KTaO3 [Pnma, no. 62] | r²SCAN+rVV10 (remark: doubtful: it includes the strain energy of another functional's geometry) | E_form -2.70 eV/atom; vs lab value: KTaO3 (perovskite, Pm-3m): formation enthalpy = -2.919 eV/atom (powder, calorimetry)